Simulation summary

crystal & space group & system & method & remark & result & measured \\
\hline
Cu & Fm-3m & +1% uniaxial strain along [001] & PET-OMAD-S (machine-learned potential) & - & strain energy per atom 0.275 meV/atom; tension-positive uniaxial stress 0.785 GPa & - \\
cubic barium zirconate & No. 221 & -2% uniaxial strain along [001] & DFT-LDA & - & mean high-frequency relative permittivity 4.921; long-wavelength refractive index n$_∞$ averaged over polarisation directions 2.218; birefringence n$_∥$ − n$_⊥$ relative to the optic axis 0.009 & unstrained BaZrO3 (Pm-3m): electronic permittivity = 4 \\
Ga3AlP4 & Amm2 & - & SOGGA11 & - & average volume per atom 20.4 A^3/atom & - \\
rubidium tellurate & No. 139 & - & r2SCAN+D3(BJ) & - & conduction-band effective mass 0.71 m0 & - \\
YO2 & Amm2 & - & HSE06 hybrid DFT & - & average volume per atom 12.7 A^3/atom & YO2 (P21/c): volume = 17.16 Å³/atom (diffraction) \\
Ca2Li2SeTeF2 & P4mm & - & SevenNet-0 (machine-learned potential) & - & C$_{44}$ 18.45 GPa; VRH Poisson's ratio 0.306; polycrystalline longitudinal elastic wave velocity v$_l$ 4.427 km s⁻¹; speed of sound (shear waves, polycrystal) 2.341 km s⁻¹; θ$_D$^el 292.0 K & - \\
Cr$_2$YGeSi & No. 107 & - & r2SCAN meta-GGA & not the ground state & calculated E$_g$ 0.00 eV & - \\
CrCe$_3$N & No. 221 & on the lattice of Ce3AlN & r2SCAN meta-GGA & - & density of states within about 0.2 eV of the Fermi energy 1.287 states/eV per atom; spin polarization around the Fermi energy 17.90 %; maximum site-projected spin moment 4.266 μB & - \\
Zr$_6$N$_2$O & No. 162 & - & WC & - & density of states within about 0.2 eV of the Fermi energy 0.859 states/eV per atom & - \\
Rb2NaCaF6 & Fm-3m & at 3 GPa & r2SCAN meta-GGA & - & lattice constant a 8.652 angstrom; density 3.569 g/cc; avg. NN distance r$_{NN}$ 2.334 angstrom; distance from sodium to the closest atom in its first coordination shell 2.150 angstrom; maximum first-shell bond length around sodium 2.150 angstrom; relative volume variation -6.534 % & - \\
Al$_3$InCd$_2$O$_8$ & No. 166 & - & G0W0+BSE & - & n(589 nm) with excitonic effects 1.934 & - \\
SrCaMgPSb & Cmc21 & - & PET-OMAD-S (machine-learned potential) & - & formation energy -1.01 eV atom⁻¹ & - \\